Computed values

When Mo1 Se4 Ta1 [P-6m2] is calculated with LDA (VWN), the DOS within ~0.2 eV of EF is 0.433 states/eV per atom.
Experiment gives Ag (Fm-3m) a volume of 16.87 Å³/atom (diffraction). When Ag [R-3m] is calculated with SCAN, the volume per atom is 17.1 Å3/atom.
When β-Zn2V2O7 (-2.4% [100] uniaxial strain) is calculated with PBEsol, the effective mass of electrons is 1.37 m_e.
When C3 Nb1 Ta1 Ti1 [I4mm] is calculated with LDA, the density is 9.488 g cm⁻³, the avg. NN distance rNN is 2.148 angstrom, the lattice constant a is 3.093 angstrom, the unit cell dimension c is 13.09 angstrom and the avg. NN distance at the Ti site (6 neighbors) is 2.177 angstrom.
When La-123 (Ba2LaCu3O7) (+1% [001] uniaxial strain) is calculated with PBEsol, the largest La–ligand distance in the first coordination shell is 2.501 angstrom.
We ran PBE on an atomically thin sheet of Ga1 In1 S2 (remark: doubtful) and found that its directionally averaged hole effective mass (harmonic mean) is 3.698 m_e.
When ZrN [P63/mmc] is calculated with PBEsol, the DOS within ~0.2 eV of EF is 0.265 states/eV per atom and the mean Fermi speed is 4.826 10⁵ m/s.
We ran PET-OMat-S (machine-learned potential) on Al1 Mn2 Zn1 [P4/mmm] (+1.6% [001] uniaxial strain) and found that its E_strain is 1.077 meV/atom and its uniaxial tensile stress (negative in compression) is 1.404 GPa.
We ran MACE-MPA-0 (machine-learned potential) on Co3 Cu1 [Pmmm] and found that its bulk modulus B0 is 181 GPa.
When an atomically thin sheet of Mo1 S4 Se2 W2 (both in-plane lattice constants changed by +1.5%) is calculated with PBEsol, the E_strain is 6.422 meV/atom and the average in-plane stress (tensile positive) is 2.414 N/m.
We ran r2SCAN+rVV10 on tungstenite (WS2) [P63/mmc] (under biaxial strain of +3% in the (0001) plane) and found that its effective mass of electrons is 0.40 m_e.
We ran HSE06 on Al2 B1 P3 [P3m1] and found that its calculated E_gap is 1.75 eV.
When As1 In2 N1 [P3m1] ((10-10) biaxial strain, ε∥ = -1.5%, ε⊥ = 0) is calculated with PBEsol, the DOS within ~0.2 eV of EF is 0.187 states/eV per atom, the E_strain is 5.877 meV/atom and the mean in-plane stress σ∥ (positive = tensile) is -2.938 GPa.
We ran PBE+D3(BJ) on Cr1 S4 V1 [P2/m] (under biaxial strain of -1% in the (001) plane) and found that its largest V–ligand distance in the first coordination shell is 2.334 angstrom and its (001) out-of-plane strain is 0.930 %.
When Ir1 Ni1 O6 Sr3 [R-3c] is calculated with PBEsol (remark: doubtful), the DOS within ~0.4 eV of EF is 0.451 states/eV per atom and the spin polarisation near the Fermi level is 0.49 %.
When Pb1 Te2 Zn1 [P-4m2] is calculated with AM05 (remark: doubtful: the gap is so narrow that the bands may be inverted), the directionally averaged hole effective mass (harmonic mean) is 0.412 m_e.
We ran PBEsol on Ge1 Mo1 Si3 Zr1 [Amm2] (fixed WMoGeSi3 cell) and found that its avg. NN distance rNN is 2.608 angstrom and its avg. NN distance at the Zr site (10 neighbors) is 2.642 angstrom.
Measurements on ZnIn2Se4 (I-4) find a volume of 26.60 Å³/atom (diffraction). We ran MACE-MPA-0 (machine-learned potential) on defect stannite ZnIn2Se4 [I-42m] and found that its volume per atom is 28.8 Å3/atom.
We ran HSE06@PBE on Ga8 S1 Se5 Te2 [P3m1] (-1% [11-20] uniaxial strain) and found that its calculated E_gap is 0.95 eV.
We ran PBE+D3(BJ) on LiAgF2 [R-3m] (-1% uniaxial strain along [1-100]) and found that its effective mass of electrons is 1.04 m_e.
When Nb1 S8 V1 W2 [Pmm2] (+1% [100] uniaxial strain) is calculated with PBE+D3(BJ), the lattice constant a is 3.220 angstrom, the cell length b is 11.92 angstrom, the unit cell dimension c is 5.505 angstrom, the density is 6.034 g cm⁻³, the avg. NN distance rNN is 2.392 angstrom and the distance from vanadium to the closest atom in its first coordination shell is 2.362 angstrom.
We ran PET-MAD-S 1.6 (machine-learned potential) on Al2 C2 Hf3 Ti1 [P3m1] (under biaxial strain of +1.5% in the (10-10) plane) and found that its volume per atom is 16.1 Å3/atom.
When Bi1 Li2 Nb1 O6 [R3] is calculated with MACE-MPA-0 (machine-learned potential), the arithmetic mean of the Voigt and Reuss shear moduli is 29.27 GPa, the Young's modulus (Voigt–Reuss–Hill average) is 77.71 GPa, the elastic tensor component C11 is 158.3 GPa, the elastic tensor component C12 is 75.32 GPa, the elastic tensor component C13 is 26.50 GPa and the elastic tensor component C33 is 121.5 GPa.
When As1 Li2 Nb1 O6 [R-3] (fixed Li2NbSbO6 cell) is calculated with PBE, the avg. NN distance rNN is 1.954 angstrom and the avg. NN distance at the As site (6 neighbors) is 1.905 angstrom.